First-principles data

[DFT-LDA] B3P2As in I-4m2, neutral Va_B (next to 4 P), 30-atom simulation cell, with respect to the elemental phases (remark: doubtful: it includes the strain energy of another functional's geometry): formation energy = 3.99 eV
[PET-OMat-S+D3(BJ) (machine-learned potential)] HfZr2Se6 in R-3, two-dimensional crystal, number of layers: 1: formation energy = -1.23 eV/atom
[HSE06 hybrid DFT] Y3In2N5(11-20) surface in R-3m, 3.4-Å-thick slab: electron affinity = 2.65 eV
[DFT (PBEsol)] LiAgCl2 in R3m, O substituting for Cl (next to 1 Ag and 3 Li), 1 in 14: lattice constant a = 3.902 Å, lattice constant c = 19.66 Å, mean distance from the doped site to its 4 nearest neighbours = 1.901 Å, change in volume per atom = -4.821 %
[DFT (PBEsol)] TlGaPAs in P3m1, (11-20) surface, 4.1 Å film: mean distance to the nearest neighbour = 2.394 Å, distance between the film's outermost nuclei = 2.944 Å, shortest distance between two atoms = 2.299 Å
[DFT (PBEsol)] A15 trimolybdenum silicide in Pm-3n, Bi_Si, 1 out of 8 (remark: doubtful: it includes the strain energy of another functional's geometry): substitution energy = 3.69 eV
[DFT (PBEsol)] AgTlSe2 in R3m: volume = 28.3 Å³/atom; vs expt.: AgTlSe2 (P-31m): volume 28.01 Å³/atom (diffraction)
[HSEsol] B1 lead sulfide(001) surface, 5.9-Å-thick slab: computed smallest direct gap = 2.214 eV; vs expt.: bulk PbS (rocksalt, Fm-3m): smallest direct gap 0.41 eV (300 K, direct)
[r2SCAN meta-GGA] Al2HfO5 in Cmcm: hole mass (harmonic mean over directions) = 1.091 m_e
[DFT (PBE)] TaNbAsP(100) surface in Imm2, 5.0-Å-thick slab: density of states within about 0.2 eV of the Fermi level = 0.713 states/eV per atom
[r2SCAN meta-GGA] CoP in Pnma, (100) surface, 5.0 Å film: density of states within about 0.2 eV of the Fermi level = 0.766 states/eV per atom
[PW91] InAlSb2(11-20) surface in R3m, 9.0-Å-thick slab (remark: doubtful: it includes the strain energy of another functional's geometry): surface energy = 0.42 J/m2
[DFT (PBE)] TiSi2-type titanium digermanide(010) surface, 8.7-Å-thick slab: work function = 4.39 eV
[r2SCAN meta-GGA] Sc4In3N7 in C2/m, O_N (site 3 of 4), 1 out of 14: computed widest gap near the Fermi level = 1.767 eV, computed gap between filled and empty levels = 0.000 eV
[WC] GaAl3O6 in R3, neutral Ga_Al (site 2 of 3), 40 atoms per supercell: computed widest gap near the Fermi level = 4.571 eV, computed gap between filled and empty levels = 4.571 eV; vs expt.: GaAl3O6 (alloy, R-3c): band gap 7.88 eV (film, XPS energy-loss onset)
[r2SCAN meta-GGA] WMoGe2Si2 in P4mm: density of states within about 0.4 eV of the Fermi level = 0.146 states/eV per atom
[DFT (PBEsol)] Ag3AsO4 in P-43n: density = 6.799 g/cm³, mean distance to the nearest neighbour = 1.951 Å, lattice constant a = 6.091 Å; vs expt.: density 6.657 g/cm³ (298 K), a = 6.12 Å (cubic (H2_1))
[DFT (PBE)] hexagonal vanadium disilicide, Ti_V, 11.1% Ti substitution: density of states within about 0.4 eV of the Fermi level = 0.446 states/eV per atom
[DFT (PBEsol)] Ti2Ag(110) surface in I4/mmm, 10.4-Å-thick slab: density of states within about 0.2 eV of the Fermi level = 1.514 states/eV per atom
[DFT (PBE)] Ga2NAs(11-20) surface in R3m, 3.6-Å-thick slab: surface energy = 0.12 J/m2
[r2SCAN meta-GGA] ScIn2N3 in Cmc21: computed band gap = 1.90 eV
[DFT (PBE)] ilmenite CdSnO3 in R-3, neutral O interstitial, 40-atom cell: computed widest gap near the Fermi level = 1.020 eV, computed gap between filled and empty levels = 1.020 eV; vs expt.: undoped CdSnO3 (ilmenite, R-3): band gap 3.07 eV
[PBE+D3(BJ)] SO6I2 in C2/c, two-dimensional crystal, 2-layer stack: ionization energy = 7.28 eV
[vdW-DF] rhombohedral bismuth triiodide in R-3, two-dimensional crystal, 2-layer stack: ionization energy = 6.45 eV; vs expt.: BiI3 (R-3): ionisation energy 6 eV (film, ultraviolet photoelectron spectroscopy)